[Stillinger-Weber (force field)] HgTe (F-43m), +3% shear strain between [110] and [001]: E(ε) − E(0) = 1.662 meV atom⁻¹, tangential stress = 0.519 GPa
[GFN1-xTB (tight binding)] AsIn3P2 (Cm): arithmetic mean of the Voigt and Reuss shear moduli = 21.77 GPa, modulus of elasticity (Hill average) = 58.53 GPa, isotropic Poisson ratio (VRH) = 0.344, H_V (empirical estimate) = 3.288 GPa, aggregate compressional wave velocity V_P = 4.311 km s⁻¹, polycrystalline transverse sound velocity = 2.103 km s⁻¹
[DFT-LDA] SnZnSSe (P-6m2), at 4 GPa: cell volume per atom = 23.2 Å³/atom
[r²SCAN] AlGaSb6Y4 (Pm): cell volume per atom = 30.3 Å³/atom
[HSE06@PBE] InF3 (R-3c): calculated energy gap = 6.35 eV [measured: band gap = 8.2 eV]
[PW91] SeTeZr, ultrathin sheet, biaxial strain ε_∥ = +1%: work function Φ = 4.91 eV
[GGA-PBE] zirconium silicate (F-43m): frequency of the highest optical mode at Γ in the computed cell = 1098 cm^-1
[r²SCAN] AlCu (P4/mmm): density of electronic states g(E) within roughly 0.2 eV on either side of the Fermi level = 0.274 states/eV per atom, average electron speed at the Fermi level = 9.227 10⁵ m/s
[GGA-PBEsol] Li3AlH6 (R-3), +1% uniaxial strain along [0001]: calculated smallest direct gap = 3.645 eV
[HSE06@PBE] Ge4SSe3 (Pm): calculated smallest direct gap = 1.587 eV
[GGA-PBEsol] AgMgY (P-62m), at the lattice parameters of YAgGe: K_0 = 95 GPa
[r²SCAN+rVV10] cupric oxide (Cmce), biaxially strained by -1.2% in the (001) plane: a = 3.860 Å, lattice parameter b = 5.134 Å, c lattice constant = 7.910 Å, ρ = 6.741 g cm⁻³, mean nearest-neighbour distance = 1.940 Å, shortest bond length from O to its first coordination sphere = 1.940 Å [measured: unstrained CuO (tenorite, C2/c): density = 6.515 g/cm³ (from X-ray cell)]
[GGA-PBEsol] CaNaP (P-62m): electron band mass = 0.26 mₑ
[RPBE] La2O6ScTi (P4/mmm), under an applied pressure of 2 GPa (remark: doubtful): total magnetic moment per atom = 0.06 μ_B/atom
[GGA-PBE] AlB2-type scandium diboride (P6/mmm), under an applied pressure of 6 GPa: cell volume per atom = 9.8 Å³/atom [measured: ScB2 (P6/mmm) at ambient pressure: volume = 10.08 Å³/atom (diffraction)]
[r²SCAN+rVV10] lead bromide (R-3m) (remark: without LO-TO splitting): top zone-centre optical mode = 124 cm^-1